{"formula": "Cl6HgPt", "sg": "C2/m, monoclinic", "xc": "vdW-DF", "mean atomic volume [A^3/atom]": 27.0}
{"formula": "iridium monoboride", "sg": "P-6m2, hexagonal", "xc": "DFT (LDA)", "mean atomic volume [A^3/atom]": 10.6}
{"formula": "Mg3Hf4Zr2", "sg": "P-1", "case": "at 2 GPa", "xc": "SG4", "mean atomic volume [A^3/atom]": 21.8}
{"formula": "Ti2Al", "sg": "P-62m", "xc": "SOGGA", "mean atomic volume [A^3/atom]": 16.2}
{"formula": "AgF6Na", "sg": "R-3, rhombohedral", "case": "uniaxial strain ∥ [1-100]: +2%", "xc": "DFT (LDA)", "mean atomic volume [A^3/atom]": 12.4}
{"formula": "CoGe4Hf2TiV4", "sg": "Amm2, orthorhombic", "xc": "r2SCAN+rVV10", "mean atomic volume [A^3/atom]": 15.4}
{"formula": "MgYCu2", "sg": "Fm-3m", "xc": "DFT (r2SCAN)", "mean atomic volume [A^3/atom]": 18.1}
{"formula": "Cu2Si", "sg": "Cmcm", "xc": "vdW-DF-cx", "mean atomic volume [A^3/atom]": 12.0}
{"formula": "K2ThCu2S4", "sg": "C2/m", "case": "at 1.5 GPa", "xc": "DFT (r2SCAN)", "mean atomic volume [A^3/atom]": 22.4}
{"formula": "AgAuSc", "sg": "I4mm, tetragonal", "case": "uniaxial strain ∥ [110]: +2%", "xc": "DFT (PBEsol)", "mean atomic volume [A^3/atom]": 18.1}
{"formula": "LaSi4Sr", "sg": "I-4m2, tetragonal", "xc": "DFT (PBEsol)", "mean atomic volume [A^3/atom]": 21.6}
{"formula": "Pd3S2", "sg": "R32", "xc": "TM", "mean atomic volume [A^3/atom]": 16.9}
{"formula": "La3P2Te", "sg": "Immm, orthorhombic", "xc": "hybrid DFT (HSE06)", "mean atomic volume [A^3/atom]": 29.5}
{"formula": "GeLaPTe2Y3", "sg": "Pm, monoclinic", "xc": "DFT (PBEsol)", "mean atomic volume [A^3/atom]": 26.9}
{"formula": "lanthanum scandate", "sg": "P63/mmc, hexagonal", "lab value": "LaScO3 (Pnma): volume 13.31 Å³/atom (diffraction)", "xc": "r2SCANh", "mean atomic volume [A^3/atom]": 15.0}
{"formula": "Cu2CdSiSeTe3", "sg": "Cm", "case": "-1% uniaxial strain along [100]", "xc": "DFT (r2SCAN)", "mean atomic volume [A^3/atom]": 26.4}